When a neutral In antisite on the Ag site (5-fold site) in La<sub>2</sub>Ag<sub>3</sub>Zn<sub>4</sub>In (P-4m2, tetragonal) (30-atom supercell, elemental reference states) is calculated with BEEF-vdW (remark: doubtful: it includes the strain energy of another functional's geometry), the ΔE<sub>f</sub> is -0.1 eV.
When the (110) facet of CoNiCu (P4mm, tetragonal) (6.9 Å thick film) is calculated with PBEsol, the computed electronic band gap is 0.0 eV.
We ran SevenNet-l3i5 (machine-learned potential) on the (110) facet of TiCoNiZn (F-43m, cubic) (8.1 Å thick film) and found that its surface energy is 1.5 J/m2.
When the (110) surface of Hf2ZrNi (P4/mmm) (6.7 Å film) is calculated with mBEEF, the workfunction is 3.8 eV.
When a neutral Ge antisite on the Se site (3-fold site) in Pd<sub>4</sub>GeSe<sub>8</sub> (I-4m2, tetragonal) (26 atoms per supercell) is calculated with PBEsol, the mean density of states in a window of roughly ±0.4 eV centred on E<sub>F</sub> is 0.464 states/eV per atom.
When In3Ga3S8 (Imm2) is calculated with r2SCAN, the lattice parameter along the a axis is 7.357 angstrom, the b-axis lattice constant is 7.736 angstrom and the c lattice constant is 10.56 angstrom.
We ran HISS on β-SrSi2 (I41/amd) and found that its mean density of states in a window of roughly ±0.4 eV centred on E<sub>F</sub> is 0.233 states/eV per atom.
We ran r2SCAN+D3(BJ) on a neutral vacant S site in a sheet of Hf<sub>3</sub>S<sub>2</sub>SeTe<sub>3</sub> (36 atoms per supercell) (remark: doubtful) and found that its computed widest band gap in the vicinity of the Fermi level is 0.470 eV.
When a neutral La antisite on the Mg site in MgLa<sub>2</sub>Y (P4mm, tetragonal) (32-atom supercell, elemental reference states) is calculated with PBEsol, the ΔE<sub>f</sub> is 0.7 eV.
When a N substitutional on S (site 2 of 2) in Zn<sub>3</sub>S<sub>2</sub>Se (P-4m2, tetragonal) (on 1 of 16 sublattice sites) is calculated with HSE06 (remark: doubtful: it includes the strain energy of another functional's geometry), the substitutional energy is 4.2 eV.
When the (11-20) facet of RhAl<sub>3</sub> (P6<sub>3</sub>/mmc, hexagonal) (10.6 Å thick film) is calculated with r2SCAN+D3(BJ), the mean density of states in a window of roughly ±0.2 eV centred on E<sub>F</sub> is 0.249 states/eV per atom.
When a Cl substitutional on Br in PdSe<sub>6</sub>Br<sub>2</sub> (P-1, triclinic) (on 1 of 6 sublattice sites) is calculated with HSE06+D3(BJ), the computed widest band gap in the vicinity of the Fermi level is 1.671 eV and the computed E<sub>LUMO</sub> − E<sub>HOMO</sub> is 1.671 eV.
When Mo<sub>4</sub>MgAl<sub>19</sub> (P1, triclinic) (short dopant–dopant distance) is calculated with EAM (force field), the pair interaction energy (negative = attractive) is -0.034 eV.
We ran r2SCAN on the neutral Te self-interstitial in HfTe (P-6m2, hexagonal) (36 atoms per supercell) and found that its mean density of states in a window of roughly ±0.4 eV centred on E<sub>F</sub> is 0.240 states/eV per atom.
When the (110) facet of Fe<sub>5</sub>Pt<sub>2</sub>PdNi<sub>2</sub> (P4/mmm, tetragonal) (7.4 Å thick film) is calculated with PBEsol, the mean nearest-neighbour distance is 2.473 angstrom, the slab thickness d between the centres of the outermost atoms is 5.763 angstrom and the shortest nearest-neighbor distance is 2.360 angstrom.
When a Pd substitutional on Sc in thortveitite (scandium disilicate) (with 25% palladium) is calculated with r2SCAN, the total magnetization of the cell is 1 Bohr magnetons and the maximum local spin moment is 0.655 Bohr magnetons.
We ran HSE06+D3(BJ) on a neutral In-on-S antisite in InGa3Te3S (P3m1) (32-atom cell) (remark: doubtful: a missing or small moment may come from starting with too little spin, or none) and found that its computed widest band gap in the vicinity of the Fermi level is 0.306 eV, its computed E<sub>LUMO</sub> − E<sub>HOMO</sub> is 0.000 eV, its total magnetization of the cell is 0.000 Bohr magnetons and its maximum local spin moment is 0.000 Bohr magnetons.
We ran HSE06 on a neutral Sc antisite on the Ge site in Sc<sub>4</sub>GeS<sub>2</sub> (P2<sub>1</sub>/m, monoclinic) (28 atoms per supercell) and found that its mean density of states in a window of roughly ±0.4 eV centred on E<sub>F</sub> is 0.447 states/eV per atom.
When Ta<sub>4</sub>Nb<sub>2</sub>Mo (Cmmm, orthorhombic) is calculated with OFR2, the mean density of states in a window of roughly ±0.4 eV centred on E<sub>F</sub> is 0.943 states/eV per atom and the mixing energy relative to Ta<sub>4</sub>Nb<sub>3</sub> and Ta<sub>4</sub>Mo<sub>3</sub> in the P6/mmm structure is -6.115 meV atom⁻¹.
When calcite lutetium borate is calculated with PET-OMat-S (machine-learned potential), the volume per atom is 11 Å³ per atom. When it is measured, the volume is 11.31 Å³/atom (diffraction).
When Zn11CdS2Se10 (R3) (far pair) is calculated with HISS, the computed widest band gap in the vicinity of the Fermi level is 2.789 eV and the computed E<sub>LUMO</sub> − E<sub>HOMO</sub> is 2.789 eV.
When CsHgFCl2 (P21/m) is calculated with SevenNet-l3i5 (machine-learned potential) (remark: without LO-TO splitting), the highest-frequency Γ mode without LO–TO splitting is 399 cm⁻¹.
When the (10-10) surface of BaMnP2S8 (P-3) (10.0 Å film) is calculated with LDA, the net spin moment is 0.2 μB/atom.
When a neutral Cd antisite on the As site (8-fold site) in CsMg<sub>2</sub>Cd<sub>2</sub>As<sub>3</sub> (Pmmm, orthorhombic) (32 atoms per supercell) is calculated with r2SCAN (remark: doubtful), the total magnetization of the cell is 0.481 Bohr magnetons and the maximum local spin moment is 0.045 Bohr magnetons.
When a neutral vacant Ni site (site 3 of 3) in CoPt<sub>3</sub>Ni<sub>2</sub> (C2/m, monoclinic) (36-atom supercell, elemental reference states) is calculated with PBEsol, the ΔE<sub>f</sub> is 1.3 eV.
When the (100) facet of Ni<sub>3</sub>Al<sub>2</sub> (Fdd2, orthorhombic) (8.4 Å thick film) is calculated with r2SCAN+rVV10, the surface energy is 2.3 J/m2.
When Ti<sub>6</sub>TlSnC<sub>2</sub> (Fm-3m, cubic) is calculated with PBEsol, the volume per atom is 15 Å³ per atom.
We ran r2SCAN+D3(BJ) on a sheet of Hf<sub>2</sub>ZrTi<sub>2</sub>S<sub>10</sub> (C2/m, monoclinic) (2-layer) (remark: doubtful) and found that its electron effective mass m* is 0.62 m0.
When Al substituting for In in WIr2In (P4/mmm) (1 in 8) is calculated with r2SCAN, the substitutional energy is -1.1 eV.
When a neutral Ta-on-Pt antisite (site 4 of 4) in Ta2Pt9In (P4/mmm) (24-atom cell) is calculated with r2SCAN+SOC, the mean density of states in a window of roughly ±0.4 eV centred on E<sub>F</sub> is 0.467 states/eV per atom.
We ran HSE06 on a N substitutional on O (next to 1 Ru) in K2NiF4-type distrontium ruthenate (on 1 of 20 sublattice sites) and found that its substitutional energy is 3.4 eV.
We ran PBEsol+SOC on a neutral Cr vacancy in Rb2CrH5 (P4/mmm) (32-atom cell) (remark: not the ground state) and found that its total magnetization of the cell is 9.998 Bohr magnetons, its maximum local spin moment is 3.359 Bohr magnetons and its largest orbital moment magnitude on any atom is 0.026 Bohr magnetons.